ordered Sn1.5SiGe0.5N4 (#8), 2.5 GPa
functional: DFT (r2SCAN)
frequency of the lowest Γ-point optical mode (negative values denote imaginary frequencies): 105.8 cm-1
average high-frequency dielectric constant: 6.265
mean long-wavelength refractive index: 2.503

InS (#139), 0.5 GPa
functional: DFT (r2SCAN)
volume per atom: 22.2 Å³/atom
experiment: InS (Pnnm) at ambient pressure: volume 23.29 Å³/atom (diffraction)

ordered Fe3Ga0.5In0.5 (#123)
functional: HSE12s
remark: doubtful: it relaxed to a cell whose proportions differ from the given one's by over 8%
calculated energy gap: 0.00 eV

NbMoCr2N2 (#99), -1% biaxial strain parallel to (001)
functional: DFT (r2SCAN)
volume per atom: 10.7 Å³/atom

AgFeBr2I2 (#5)
functional: MACE-MPA-0 (machine-learned potential)
remark: doubtful: it relaxed to a cell whose proportions differ from the given one's by over 8%
volume per atom: 39.3 Å³/atom

Mn2GeSe4 (#121)
functional: DFT (PBEsol)
largest single-site spin moment (m_max): 3.883 μB
magneto-crystalline anisotropy energy per atom (positive values indicate an easy axis): -0.107 meV atom⁻¹
magnetocrystalline anisotropy constant K (K > 0 for an easy axis): -0.717 MJ/m³
orbital moment m_orb of the most strongly magnetic element: 0.016 μB

InGaZnO4 (#160), -3% biaxial strain parallel to (11-20)
functional: DFT (r2SCAN)
volume per atom: 11.4 Å³/atom

CaTiS3 (#221)
functional: DFT (r2SCAN)
volume per atom: 21.2 Å³/atom